First-principles data

With PBE+U, we obtain for MgZnMn3O8 [P63mc] a volume of 10.6 Å³ per atom.
With PET-OMat-S (machine-learned potential), we obtain for RbYV2O6 [P4/mmm] a bulk modulus of 166 GPa.
With HSE06@PBE, we obtain for CdSiMoO6 [P312] a calculated band gap of 3.62 eV.
With PBEsol, we obtain for Hf2ZrTiO8 [C222] (+1.2% biaxial strain in the (001) plane) an electron effective mass of 0.90 electron masses.
Calculations on ZrNiSi4 [R-3m] with PET-OMat-S (machine-learned potential) (remark: without LO-TO splitting) yield a highest zone-center phonon of 396 cm⁻¹.
Calculations on V4Ni4SnSi3 [P-43m] with PET-OMat-S (machine-learned potential) yield a longitudinal speed of sound in a polycrystal of 6.400 km/s, a transverse speed of sound in a polycrystal of 3.464 km/s and an elastic Debye temperature of 472.5 K.
With PBE+rVV10L, we obtain for Cu3Au-type Pt3Zn a volume of 15.0 Å³ per atom. In the lab, Pt3Zn (Pm-3m) shows a volume of 14.75 Å³/atom (diffraction).
Calculations on HfNiSi2 [P4/mmm] with LAK yield a formation energy of -0.27 eV per atom.
With PBEsol, we obtain for a freestanding sheet of PbBi2Se4 (uniaxially strained in-plane by +1%, normal to a shortest lattice vector) a calculated smallest direct gap of 1.052 eV.
Calculations on ZrTiO4 [Cmmm] (-0.5% biaxial strain in the (001) plane) with rigid-ion Morse (force field) yield a volume of 11.5 Å³ per atom.
Calculations on Mg2TiSiO6 [R3] (at 6 GPa) with GW (G₀W₀@PBE) yield a calculated smallest direct gap of 5.894 eV.
Calculations on TaN (tantalum mononitride) [P-62m] with LDA yield a calculated band gap of 0.00 eV. In the lab, TaN (P-62m) shows a band gap of 0 eV (ε, hexagonal, a metal, no gap).
With PET-OMat-S (machine-learned potential), we obtain for CuVS2 [P-3m1] (remark: not the ground state) a formation energy of -0.55 eV per atom.
With PBE, we obtain for MgPb3 [Pm-3m] a mean Fermi velocity of 7.447 10⁵ m/s, a shear modulus (Hill average) of 10.19 GPa, a Young's modulus (Hill average) of 28.08 GPa, an elastic constant C11 of 46.73 GPa, an elastic constant C12 of 34.52 GPa and an elastic constant C44 of 14.35 GPa.
With LDA, we obtain for zinc-blende GeC [F-43m] (-2.25% biaxial strain in the (110) plane, other dimensions held) an electron effective mass of 0.32 electron masses.
With LDA, we obtain for WRuIrCo [Pmmm] a volume of 12.9 Å³ per atom.
With PBE, we obtain for TaNi3 [Pmmn] (+1% uniaxial strain along [001]) a lattice constant a of 4.236 Å, a lattice constant b of 5.100 Å, a lattice constant c of 4.598 Å, a density of 11.94 g/cm³, a mean distance to the nearest neighbour of 2.544 Å and a shortest distance from Ta to its first shell of neighbours of 2.554 Å. Experiment gives TaNi3 (Pmmn) a = 4.24, b = 5.1, c = 4.52 Å (diffraction, on the paper's own axes).
With LAK, we obtain for Pb2SnGe [P-4m2] a density of states within about 0.2 eV of the Fermi level of 0.205 states/eV per atom and a mean Fermi velocity of 6.335 10⁵ m/s.
Calculations on Ti3Nb2N5 [R-3m] (ε_biax = -0.8% in the (10-10) plane) with PBEsol yield a lattice constant a of 3.015 Å, a lattice constant c of 37.22 Å, a density of 6.845 g/cm³, a mean distance to the nearest neighbour of 2.118 Å, a shortest distance from N to its first shell of neighbours of 2.085 Å and a longest distance from N to its first shell of neighbours of 2.188 Å.
With PBE, we obtain for HfSn2SiO8 [Cmmm] (ε_biax = +1.5% in the (001) plane) a calculated band gap of 1.47 eV.
With HSE06@PBE, we obtain for LuInSi2O7 [C2] a calculated band gap of 5.14 eV.
Calculations on a freestanding sheet of GeSb2Se4 with PBE+D2 (remark: doubtful: it includes the strain energy of another functional's geometry) yield a formation energy of -0.19 eV per atom.
Calculations on Ga3Sc2AlPN5 [P3] (ε_biax = +4.5% in the (11-20) plane) with GW (G₀W₀@PBE) yield a calculated smallest direct gap of 2.975 eV.
Calculations on CsRbCl2 [P-3m1] (ε_biax = +2% in the (0001) plane) with LDA yield a volume of 35.8 Å³ per atom.